Computed values

compound; space group; measured; functional; average volume per atom [Å^3/atom]
Sc9Zr4In11; Cmmm; -; r²SCAN; 22.4
GdMgNi4; F-43m; -; r²SCAN; 14.1
monoclinic europium oxide hydroxide; -; -; r²SCAN; 11.8
AsOBr; C2, monoclinic; -; r²SCAN+rVV10; 23.5
K₃PuO₄(OH)₂·2H₂O; P2₁/c, monoclinic; -; r²SCAN+U; 12.1
Li2CuF4; P4122; -; r²SCAN+U; 10.2
MnCeK₂O₄; P2/m, monoclinic; -; r²SCAN+U; 15.5
Ba₂Tl₂O₅; Pnma, orthorhombic; volume 18.17 Å³/atom (diffraction); r²SCAN; 18.4
RhCr₂TlO₈; P-3m1, trigonal; -; r²SCAN; 15.8
UYLi₂F₈; I-4, tetragonal; -; r²SCAN+U; 12.8
SnIn₃Pt₂Sr₂; Cm, monoclinic; -; r²SCAN; 24.6
PdCu₂Br₈; C2/m, monoclinic; -; r²SCAN+U+rVV10; 28.7
LaPdAs2; Cmcm; -; r²SCAN; 21.7
PdHgRbBr₅; C2/c, monoclinic; -; r²SCAN+rVV10; 32.5
CuBa₅; Cm, monoclinic; -; r²SCAN; 56.4
K2CeUTe4; P2/m; -; r²SCAN+rVV10; 37.4
La5Mg4Sn; P4/mmm; -; r²SCAN; 31.5
Zr6C2N; P-31m; -; r²SCAN; 17.1
ScSr₂HO₃; P4/nmm, tetragonal; -; r²SCAN; 15.2
Mg₃SrGeN₄; I4₁/a, tetragonal; -; r²SCAN; 13.1
Co₃ZrAs₂; C2/m, monoclinic; -; r²SCAN; 13.6
V₂CeK₃O₈; P-3m1, trigonal; -; r²SCAN+U; 17.2
Ir₄Rh₅W; P1, triclinic; -; r²SCAN; 14.1
SrMgCu2; Pmmn; -; r²SCAN; 22.9